Computed values

ordered Ta0.5Nb0.5VO5 in #6 was studied in DFT-PBE, where its electron effective mass equals 1.34 m0.
Within DFT-PBE, ordered Hf0.5Zr0.5O2 in #115 is found to have an electron effective mass of 0.89 m0.
ordered In0.5Ga0.5P in #31 (-2% uniaxial strain along [100]) was studied in DFT-PBEsol, where its electron effective mass equals 0.08 m0. As measured, In0.5Ga0.5P (alloy, F-43m) has an electron mass of 0.092 m_e (film, optically detected cyclotron resonance).
Within RPBE, Ga3PAs2 in #156 (+1.5% shear strain between [0001] and [1-100]) is found to have an electron effective mass of 0.05 m0.